Computed values

We ran rVV10 on As1 Sn1 Te2 Ti2 (P-4m2) and found that its volume is 22.2 Å³/atom.
When AuCdCuZn (F-43m) is calculated with PET-OMat-S (machine-learned potential), the volume is 16.2 Å³/atom.
When ordered ZnSiPSb0.5As0.5 (P1) is calculated with DFT-r2SCAN, the volume is 21.4 Å³/atom.
When Br1 H2 I1 Sr2 (P4mm) is calculated with DFT-PBEsol, the volume is 23.0 Å³/atom.
When TiPtS2Se2 (P-3m1) (at 1.5 GPa) is calculated with DFT (LDA), the volume is 18.0 Å³/atom.
When Nb1 O5 V1 (Pnma) is calculated with DFT-HSE06, the volume is 16.3 Å³/atom.
We ran SCAN+rVV10 on antifluorite Rb2O (Fm-3m) and found that its volume is 25.1 Å³/atom. When Rb2O (Fm-3m) is measured, the volume is 25.52 Å³/atom (diffraction).
We ran GFN1-xTB (tight binding) on GeSi2 (C2/m) and found that its volume is 22.7 Å³/atom.
We ran MACE-MPA-0 (machine-learned potential) on ordered Rb0.5K0.5LiSe (P4mm) ((110) in-plane biaxial strain of +3%) and found that its volume is 27.2 Å³/atom.
When Ag4 La1 (I4/mmm) is calculated with r²SCAN+SOC, the volume is 21.8 Å³/atom.
We ran DFT-PBEsol on B1 AlN (P = 5 GPa) and found that its volume is 8.1 Å³/atom. In the lab, AlN (P63mc) at ambient pressure shows a volume of 10.43 Å³/atom (diffraction).
We ran DFT-PBEsol on ordered Ba0.5Sr0.5SnN2 (I-4) (-1% strain applied along the [110] axis) and found that its volume is 17.4 Å³/atom.